Simulation summary

crystal & space group & case & method & result & experiment \\
\hline
K3SbTe4 & R3c, rhombohedral & -2.4% uniaxial strain along [11-20], other dimensions held & GGA-PBE & avg. NN distance rNN 3.044 Å; minimum first-shell coordination distance d_min of Te 2.766 Å; longest Te bond length in the first coordination shell 2.774 Å & - \\
CsCl-type CoSi & - & - & TPSS & net spin moment 0.33 μB/atom & - \\
GaAl2As3 & P3m1 & -1.6% uniaxial strain along [1-100] & PET-OMAD-S+D3(BJ) (machine-learned potential) & average volume per atom 22.0 Å3/atom & - \\
LuTaO4 & I-4m2, tetragonal & - & DFT-LDA & average volume per atom 13.7 Å3/atom & LuTaO4 (P2/c): volume 11.92 Å³/atom (diffraction) \\
zinc-blende AlP & F-43m & +1.12% shear strain between [110] and [001] & GFN1-xTB (tight binding) & lowest Γ-point phonon frequency excluding acoustic modes (imaginary reported as negative) 366.0 cm⁻¹ & - \\
SnGe3Se2Te2 & Pm & - & rev-vdW-DF2 & a 4.288 Å; lattice parameter b 4.147 Å; unit-cell edge length c 12.08 Å; crystallographic density Dx 5.825 g cm⁻³; avg. NN distance rNN 2.703 Å; β (conventional cell) 95.79 degrees & - \\
Ti2NbVN4 & C2/m, monoclinic & +3.6% biaxial strain in the (001) plane, other dimensions held & GFN1-xTB (tight binding) & energy relative to the unstrained structure 35.62 meV atom⁻¹; avg. in-plane stress (+ = tension) 16.42 GPa & - \\
w-AlN & - & +1.5% biaxial strain in the (0001) plane & GW (G₀W₀@PBEsol) & calculated minimum vertical band gap 5.465 eV & unstrained AlN (wurtzite, P63mc): band gap 6.2 eV (300 K, direct) \\